First-principles data

With r²SCAN, we obtain for Ba4SiGeS4Se4 (Pm) (-0.75% uniaxial strain along [010]) (remark: without LO-TO splitting) a maximum zone-center phonon frequency (no LO-TO splitting) of 521 cm^-1.
Calculations on rhombohedral W2CGe (R3m) with HSE yield a near-Fermi-level density of states (DOS, window half-width ≈ 0.2 eV) of 0.413 states/eV per atom and a mean carrier speed at the Fermi energy of 6.241 10⁵ m/s.
Calculations on TiBiS2 (P-6m2) (on the lattice of TiBiSe2) with GGA-PBEsol (remark: without LO-TO splitting) yield a maximum zone-center phonon frequency (no LO-TO splitting) of 365 cm^-1.
With RPA@r2SCAN, we obtain for trigonal ScZrN (P3m1) (remark: doubtful: it includes the strain energy of another functional's geometry) an E_form of -1.26 eV per atom.
With BEEF-vdW, we obtain for orthorhombic FrPtH (Cmcm) a V/N of 29.2 Å³ per atom.
With HISS, we obtain for monoclinic HfTiSe3S (C2) (remark: doubtful: it includes the strain energy of another functional's geometry) a ΔE_mix vs. C2/c HfTiS4 and C2/c HfTiSe4 of 3.945 meV atom⁻¹.
With r²SCAN, we obtain for cubic VPtAl (F-43m) a V/N of 16.7 Å³ per atom.
Calculations on orthorhombic BaNb2O6 (Pbam) with HISS yield a Debye temperature (elastic) of 478.8 K.
Calculations on rhombohedral MoS2 (at a pressure of 2 GPa) with HSE06+D3(BJ) yield a V/N of 16.0 Å³ per atom. Measurements on MoS2 (R3m) at ambient pressure find a volume of 17.61 Å³/atom (diffraction).
With PET-OMat-S (machine-learned potential), we obtain for tetragonal CaHfCu2 (P4/mmm) a lowest optical phonon frequency at Γ (imaginary shown as negative) of 94.01 cm^-1.
With r²SCAN, we obtain for tetragonal Pt2CuSi (P4/mmm) a phonon resistivity ρph perpendicular to c at room temperature of 17.48 μΩ·cm, a 300 K lattice-scattering resistivity along c of 13.52 μΩ·cm, a λep of 0.562 and an electron mean free path λ (300 K) of 8.496 nm.
With r²SCAN, we obtain for cubic Sn3Ge (Fm-3m) a V/N of 24.8 Å³ per atom.
With HSE, we obtain for tetragonal W3TaSi8 (P4/mmm) a near-Fermi-level density of states (DOS, window half-width ≈ 0.4 eV) of 0.144 states/eV per atom.
With MGGAC, we obtain for triclinic AlSeH (P1) a calculated electronic band gap of 2.49 eV.
Calculations on orthorhombic InAlPAs (Pmm2) (under biaxial strain of -1.2% in the (010) plane) with DFT-LDA yield a V/N of 23.0 Å³ per atom.
With GGA-PBEsol, we obtain for orthorhombic Rb4AlGa3Si2Ge2 (Imm2) an E_form of -0.11 eV per atom.
Calculations on MoAl2 (Cmmm) with GGA-PBEsol yield a near-Fermi-level density of states (DOS, window half-width ≈ 0.2 eV) of 0.714 states/eV per atom, a GH of 79.79 GPa, a Young's modulus E in the Hill approximation of 203.6 GPa, a Voigt-Reuss-Hill Poisson ratio ν_VRH of 0.276, a polycrystalline longitudinal sound velocity of 6.805 km s⁻¹ and a transverse sound velocity vt of the polycrystalline aggregate of 3.787 km s⁻¹.
With Tersoff (force field), we obtain for rhombohedral SiGe (R3) (at a pressure of 2.5 GPa) a V/N of 19.0 Å³ per atom.
Calculations on tetragonal TiRhPtIn (I-4m2) with PET-OMat-S (machine-learned potential) yield a V/N of 16.2 Å³ per atom.
Calculations on beta-Mg2Si (uniaxial strain ∥ [001]: -1.2%) with HSE yield a calculated minimum direct band gap of 2.541 eV, a strain-induced change in total energy of 1.152 meV atom⁻¹ and a longitudinal stress in uniaxial tension (+) or compression (−) of -1.450 GPa. In the lab, unstrained Mg2Si (Fm-3m) shows a smallest direct gap of 2.17 eV (roughly, at 77 K, by reflectivity).
With HSE, we obtain for rhombohedral VPd3 (R-3m) a net spin moment of 0.47 μB per atom.
Calculations on CrMn2Ga (Fm-3m) with PET-OMat-S (machine-learned potential) yield an E_form of -0.08 eV per atom.
Calculations on tetragonal Hf2N2S (I4/mmm) with r²SCAN (remark: doubtful) yield a CBM effective mass of 0.35 m₀.
With r²SCAN, we obtain for rhombohedral In7P2As2Sb3 (R3m) (uniaxial strain ∥ [0001]: -2.4%) a lowest optical phonon frequency at Γ (imaginary shown as negative) of 22.74 cm^-1.